{"compound": "MgAg2GeS4", "space_group": "I-4, tetragonal", "system": "germanium-site lead, 1 in every 5 substituted", "method": "r2SCAN+rVV10", "calculated widest band gap in the vicinity of the Fermi level [eV]": 1.017, "calculated occupied-unoccupied gap [eV]": 1.017}
{"compound": "Pb5SnS5Se", "space_group": "Pm, monoclinic", "method": "GW (G0W0@r2SCAN)", "calculated widest band gap in the vicinity of the Fermi level [eV]": 0.235, "calculated occupied-unoccupied gap [eV]": 0.235}
{"compound": "delafossite ScCuO2", "space_group": "R-3m", "measured": "optical gap 3.88 eV (3-layer polytype, powder, UV-vis absorption spectra)", "method": "hybrid DFT (HSE06)", "calculated widest band gap in the vicinity of the Fermi level [eV]": 3.603, "calculated occupied-unoccupied gap [eV]": 3.603}
{"compound": "RbBaHgBi", "space_group": "F-43m, cubic", "system": "neutral mercury-on-barium antisite defect, simulation box of 32 atoms", "method": "revM06", "remark": "doubtful", "calculated widest band gap in the vicinity of the Fermi level [eV]": 1.710}
{"compound": "K4GaBr5", "space_group": "I4, tetragonal", "system": "neutral bromine vacancy (6-fold site), simulation box of 30 atoms", "method": "hybrid DFT (HSE06)", "calculated widest band gap in the vicinity of the Fermi level [eV]": 2.750, "calculated occupied-unoccupied gap [eV]": 1.204, "total magnetization of the cell [μ_B]": 1, "largest single-site spin moment (m_max) [μ_B]": 0.255}
{"compound": "Ga2Al2P3As", "space_group": "Cmm2, orthorhombic", "system": "neutral phosphorus-on-arsenic antisite defect, simulation box of 32 atoms", "method": "DSH", "calculated widest band gap in the vicinity of the Fermi level [eV]": 2.191, "calculated occupied-unoccupied gap [eV]": 2.191}
{"compound": "HfZrSn2S8", "space_group": "C2/m, monoclinic", "system": "neutral zirconium-on-tin antisite defect, simulation box of 24 atoms", "method": "r2SCAN+SOC", "calculated widest band gap in the vicinity of the Fermi level [eV]": 0.455, "calculated occupied-unoccupied gap [eV]": 0.455}
{"compound": "Ga5AlP4Sb2", "space_group": "Pmm2, orthorhombic", "system": "neutral gallium vacancy (site 2 of 3), simulation box of 48 atoms", "method": "hybrid DFT (HSE06)", "calculated widest band gap in the vicinity of the Fermi level [eV]": 0.649, "calculated occupied-unoccupied gap [eV]": 0.000}